Computed values

PET-OMat-S+D3(BJ) (machine-learned potential) predicts that ScInN2 (P3m1) has an elastic stiffness c44 of 48.07 GPa, a VRH Poisson's ratio of 0.342, a longitudinal acoustic velocity (polycrystalline average) of 6.150 km s⁻¹, a speed of sound (shear waves, polycrystal) of 3.014 km s⁻¹ and an elastic-constant Debye temperature TD of 409.3 K.
PET-OMat-S (machine-learned potential) gives TiNbCN (P3m1, trigonal) an elastic stiffness c44 of 52.34 GPa, a VRH Poisson's ratio of 0.310, a longitudinal acoustic velocity (polycrystalline average) of 7.888 km s⁻¹, a speed of sound (shear waves, polycrystal) of 4.137 km s⁻¹ and an elastic-constant Debye temperature TD of 621.3 K. Experiment gives TiNbCN (alloy, Fm-3m) a Poisson's ratio of 0.22 (sound velocity).
PET-OMAD-S (machine-learned potential) predicts that TiRuNiSi2 (I-4m2, tetragonal) has an elastic stiffness c44 of 60.53 GPa, a VRH Poisson's ratio of 0.348, a longitudinal acoustic velocity (polycrystalline average) of 6.413 km s⁻¹, a speed of sound (shear waves, polycrystal) of 3.096 km s⁻¹ and an elastic-constant Debye temperature TD of 432.9 K.
PET-OMAD-S (machine-learned potential) gives ZrTaCu2 (P-6m2, hexagonal) an elastic stiffness c44 of 46.96 GPa, a VRH Poisson's ratio of 0.440, a longitudinal acoustic velocity (polycrystalline average) of 3.861 km s⁻¹, a speed of sound (shear waves, polycrystal) of 1.268 km s⁻¹ and an elastic-constant Debye temperature TD of 171.1 K.
PET-MAD-S 1.6 (machine-learned potential) gives ScInAl2N4 (R3m) an elastic stiffness c44 of 134.2 GPa, a VRH Poisson's ratio of 0.240, a longitudinal acoustic velocity (polycrystalline average) of 8.720 km s⁻¹, a speed of sound (shear waves, polycrystal) of 5.103 km s⁻¹ and an elastic-constant Debye temperature TD of 779.7 K.
PET-OMAD-S (machine-learned potential) gives Ta2VN3 (P-6m2, hexagonal) an elastic stiffness c44 of 193.6 GPa, a VRH Poisson's ratio of 0.225, a longitudinal acoustic velocity (polycrystalline average) of 6.873 km s⁻¹, a speed of sound (shear waves, polycrystal) of 4.092 km s⁻¹ and an elastic-constant Debye temperature TD of 627.0 K.
PBEsol gives Cd2STe (P3m1) an elastic stiffness c44 of 11.79 GPa, a VRH Poisson's ratio of 0.369, a longitudinal acoustic velocity (polycrystalline average) of 3.509 km s⁻¹, a speed of sound (shear waves, polycrystal) of 1.601 km s⁻¹ and an elastic-constant Debye temperature TD of 174.2 K.
GFN1-xTB (tight binding) predicts that GaAlP2 (P-4m2) has an elastic stiffness c44 of 46.06 GPa, a VRH Poisson's ratio of 0.278, an empirical Vickers hardness estimate of 5.491 GPa, a longitudinal acoustic velocity (polycrystalline average) of 6.274 km s⁻¹, a speed of sound (shear waves, polycrystal) of 3.479 km s⁻¹ and an elastic-constant Debye temperature TD of 412.3 K.